At the HSE06@PBE level, a free-standing 2D crystal of orthorhombic PbSnO2 (Pmma) (2-layer stack) shows a VBM depth below vacuum of 4.72 eV.

At the PBEsol level, the (0 1 0) orthorhombic gold(III) oxide surface (Fdd2) (12.8 Å thick film) shows a VBM depth below vacuum of 6.56 eV.

At the r2SCAN+D3(BJ) level, a free-standing 2D crystal of rhombohedral MnBi2Te4 (R-3m) (2-layer stack) shows a VBM depth below vacuum of 4.96 eV.

At the SCAN level, a free-standing 2D crystal of BiSbSe2Te shows a VBM depth below vacuum of 5.87 eV.

According to PBE, the (11-20) surface of Zr2PtNiSn2 (R3m) (4.4 Å film) has a VBM depth below vacuum of 4.13 eV.

According to r2SCAN, the (1 0 0) tetragonal zirconium germanate surface (I-4m2) (7.7 Å thick film) has a VBM depth below vacuum of 6.99 eV.

According to HSE06@PBE, the (101) surface of CdIn2Se4 (I-42m) (5.2 Å film) has a VBM depth below vacuum of 6.75 eV.

According to PW91, the (11-20) surface of AgInTe2 (R3m) (9.2 Å film) has a VBM depth below vacuum of 5.06 eV.

At the r2SCAN level, a sheet of CdBr2 shows a VBM depth below vacuum of 7.63 eV.

According to PBE, the (001) surface of baddeleyite-type TiO2 (P21/c) (7.5 Å film) has a VBM depth below vacuum of 7.64 eV. In experiments on TiO2 (P42/mnm), the ionisation energy is 7.57 eV (single crystal, (001) face, UPS work function plus XPS valence-band edge).

According to PBE, a free-standing 2D crystal of boron nitride has a VBM depth below vacuum of 5.75 eV.

According to PBEsol, the (1 1 1) cubic cuprous oxide surface (Pn-3m) (9.8 Å thick film) has a VBM depth below vacuum of 4.86 eV. Experiment gives the (111) surface of Cu2O (Pn-3m) an ionisation energy of 5.62 eV (cuprite, simple cubic, (111) face, 300 K, photoemission with 6 eV laser light).

At the PBEsol level, a (11-20) thin film of AsP (around 9 Å in thickness) shows a VBM depth below vacuum of 4.96 eV.

According to PBE, the (1 0 0) monoclinic aluminum niobate surface (17.4 Å thick film) has a VBM depth below vacuum of 7.80 eV.

At the PBE+D3(BJ) level, a free-standing 2D crystal of claudetite I (arsenic trioxide) (1-layer-thick film) shows a VBM depth below vacuum of 6.06 eV.

According to HSE06@PBE, a sheet of epsilon-InSe (P-6m2) (1 layer) has a VBM depth below vacuum of 6.44 eV.

At the PBE+D3(BJ) level, the (11-20) rhombohedral cesium oxide surface (R-3m) (10.7 Å thick film) shows a VBM depth below vacuum of 2.11 eV.

According to r2SCAN+rVV10, a sheet of HfPtSSe3 (Pm) (1 layer) (remark: doubtful) has a VBM depth below vacuum of 5.64 eV.

According to vdW-DF, the (11-20) rhombohedral IGZO surface (R3m) (8.3 Å thick film) has a VBM depth below vacuum of 6.23 eV.

According to HSE06, the (11-20) trigonal In2CS surface (P3m1) (7.6 Å thick film) has a VBM depth below vacuum of 5.27 eV.

According to PBEsol, the (11-20) surface of In2PAs (R3m) (6.3 Å film) has a VBM depth below vacuum of 5.07 eV.

According to PBE, the (1 0 0) monoclinic ordered PbS0.75Te0.25 surface (C2/m) (7.1 Å thick film) has a VBM depth below vacuum of 5.23 eV.

According to HSE06@PBE, a sheet of brucite MgH2O2 (P-3m1) (2 layers) has a VBM depth below vacuum of 5.91 eV.

At the HSE06@PBE level, the (0 1 0) monoclinic aluminum tantalate surface (C2/c) (10.0 Å thick film) shows a VBM depth below vacuum of 8.21 eV.

At the HSE06@PBE level, the (1 1 0) zinc-blende gallium nitride surface (F-43m) (11.1 Å thick film) shows a VBM depth below vacuum of 6.62 eV. Experiment gives GaN (P63mc) an ionisation energy of 7.5 eV (p-type; sum of electron affinity and band gap).

At the LDA level, the (10-10) hexagonal ordered Sn0.5Ge0.5 surface (P63mc) (H-terminated 7.4 Å slab) shows a VBM depth below vacuum of 4.61 eV.

At the PBE level, the (010) surface of In2GaAlAs4 (Cm) (10.4 Å film) shows a VBM depth below vacuum of 4.98 eV.

According to LDA, a free-standing 2D crystal of SiSSe (remark: doubtful) has a VBM depth below vacuum of 6.06 eV.

At the vdW-DF-C09 level, the (0 0 1) rutile hafnium oxide surface (P42/mnm) (9.7 Å thick film) shows a VBM depth below vacuum of 5.90 eV.

At the PBE level, the (11-20) hexagonal NaSnP surface (P63mc) (7.9 Å thick film) shows a VBM depth below vacuum of 3.74 eV.

At the MS2 level, a free-standing 2D crystal of rhombohedral GeBiSbTe4 (R3m) (2-layer stack) (remark: doubtful) shows a VBM depth below vacuum of 4.79 eV.

According to WC, a free-standing 2D crystal of BiSbTe3 (at an in-plane biaxial strain of +0.8%) has a VBM depth below vacuum of 5.16 eV.